Computed values

## BaC₂ [C2/c]
r2SCAN+rVV10+SOC results
cell volume per atom: 23 Å³/atom

## LaIr2Ge2 [P4/nmm], (100) surface, 4.3 Å film
optB88-vdW results
average DOS within approximately ±0.2 eV of the Fermi level: 0.489 states/eV per atom

## Hg₃CdMgTe₅(010) slab [Imm2], slab thickness = 6.9 Å
GGA-PBEsol results
conduction band minimum below the vacuum level: 4.1 eV

## In₄BSb₅ [Cm]
r2SCAN+rVV10 results
average DOS within approximately ±0.4 eV of the Fermi level: 0.059 states/eV per atom

## AlNiRuNb(110) slab [F-43m], slab thickness = 6.4 Å
r²SCAN results
electron work function: 4.4 eV

## Al₇AgLa₂ [P-4m2], La(Al)⁰ (site 2 of 5), 40-atom supercell, referenced to the pure elements
GGA-PBEsol results
defect formation energy: 2.2 eV

## Na₂KP [Pmmn]
GGA-PBEsol results
cell volume per atom: 28 Å³/atom

## Rh8In [I4/mmm]
PET-OMat-S (machine-learned potential) results
remark: without LO-TO splitting
highest-frequency Γ mode without LO–TO splitting: 204 1/cm

## SnNb₂ [I4/mmm]
r2SCAN+SOC results
calculated band gap: 0.0 eV

## Mo₉Ti₂Hf [Immm]
r²SCAN results
formation energy per atom: -0.1 eV per atom

## beta-CuI [P-3m1]
TASK results
calculated widest DOS gap near the Fermi level E_F: 2.947 eV
calculated occupied-unoccupied gap: 2.947 eV
experimental value: CuI (F-43m): band gap 2.95 eV

## Zn₂IrSr [P6₃/mmc], Li(Zn), site fraction 1/16
r²SCAN results
average DOS within approximately ±0.4 eV of the Fermi level: 0.492 states/eV per atom

## SnAgAu₂ [P4/mmm], Au(Ag)⁰, 32-atom supercell, referenced to the pure elements
vdW-DF-cx results
remark: doubtful: it includes the strain energy of another functional's geometry
defect formation energy: 0.1 eV

## Na2H4InO4Cl [P4/nmm]
SevenNet-l3i5 (machine-learned potential) results
formation energy per atom: -1.3 eV per atom

## CdO [Pmmn]
r2SCAN+rVV10 results
calculated widest DOS gap near the Fermi level E_F: 0.223 eV
calculated occupied-unoccupied gap: 0.223 eV
experimental value: CdO (phase not stated): band gap 0.84 eV (indirect)

## NbTa₃BaO₆ [Pmmm]
SevenNet-l3i5 (machine-learned potential) results
mixing enthalpy with respect to P4/mmm BaNb₄O₆ and P4/mmm BaTa₄O₆: -14.33 meV per atom

## Mn₃Cr₃O₈ [C2/m], V(O)⁰ (site 2 of 3), supercell of 28 atoms
r²SCAN results
remark: not the ground state
calculated widest DOS gap near the Fermi level E_F: 0.273 eV
calculated occupied-unoccupied gap: 0.273 eV

## PtIr₃ [P4/mmm]
HSE12 results
average DOS within approximately ±0.4 eV of the Fermi level: 0.731 states/eV per atom

## TiIrRhIn [I-4m2], Mo substituting for Ti, 1 in 8
DFT-LDA results
remark: doubtful
net spin magnetic moment per cell: 0.778 μB

## GaFe₆Ge [P4/mmm], Si(Ge), site fraction 1/4
r²SCAN results
average DOS within approximately ±0.4 eV of the Fermi level: 0.456 states/eV per atom
spin polarization P close to the Fermi level: -11.15 %
net spin magnetic moment per cell: 59.14 μB
highest spin moment of any atom: 2.616 μB

## Cd2MnSbO6 [C2/m], Hg substituting for Cd, 1 in 8
GGA-PBEsol results
remark: not the ground state
net spin magnetic moment per cell: 16 μB
highest spin moment of any atom: 3.300 μB

## InScY₆N₈ [P2/m], P(N) (site 3 of 4), site fraction 1/16
optB88-vdW results
remark: doubtful: it includes the strain energy of another functional's geometry
substitutional energy: 2.5 eV

## beta-BiCsS₂ [P2₁/c], V(S)⁰ (6-fold site), supercell of 32 atoms
DD-PBE0 results
calculated widest DOS gap near the Fermi level E_F: 1.806 eV
calculated occupied-unoccupied gap: 1.806 eV
experimental value: undoped BiCsS2 (β, CsSbS2 type, P21/c): band gap 1.43 eV

## AlGa₂P₃ [Cm], V(Al)⁰ (site 1 of 2), 36-atom supercell, referenced to the pure elements
r2SCAN+D3(BJ) results
remark: doubtful: it includes the strain energy of another functional's geometry
defect formation energy: 5.5 eV